Simulation summary

hawleyite (CdS) by r2SCAN meta-GGA -> cell volume per atom 25 A^3/atom; vs lab value: volume = 24.81 Å³/atom (diffraction)
Fe2Ni3 [Immm] by EAM (force field) -> cell volume per atom 11 A^3/atom
In2SbAs [P-4m2] by r2SCAN meta-GGA -> cell volume per atom 32 A^3/atom
In2AlGaP4 [Cm] by r2SCAN meta-GGA -> cell volume per atom 23 A^3/atom
Al3GaAs4 [Pm-3m] by SCAN -> cell volume per atom 18 A^3/atom
InAlO3 [R32] by MACE-MPA-0 (machine-learned potential) -> cell volume per atom 11 A^3/atom
CoCu [C2/m] by DFT (PBE) -> cell volume per atom 12 A^3/atom
In4PNAs2 [Pm] by DFT (PBEsol) -> cell volume per atom 24 A^3/atom
Mn3Ir [P6_3/mmc] by PET-MAD-S 1.6 (machine-learned potential) -> cell volume per atom 11 A^3/atom
alpha-Sn by MACE-MPA-0 (machine-learned potential) -> cell volume per atom 36 A^3/atom; vs lab value: volume = 34.19 Å³/atom (diffraction)
Sn2GeN4 [P21/m] by PET-MAD-S 1.6+D3(BJ) (machine-learned potential) -> cell volume per atom 15 A^3/atom
Al2AsBi [P3m1] by MACE-MPA-0 (machine-learned potential) -> cell volume per atom 28 A^3/atom
orthorhombic tridymite (SiO2) [C222_1] by r2SCAN meta-GGA -> cell volume per atom 15 A^3/atom; vs lab value: volume = 15.08 Å³/atom (diffraction)
Fe3C2 [I4/mmm] by DFT (PBE) -> cell volume per atom 9 A^3/atom
CaCu5-type LaCu5 by optB86b-vdW -> cell volume per atom 16 A^3/atom
Ga5P4Sb [Cm] by GFN1-xTB (tight binding) -> cell volume per atom 24 A^3/atom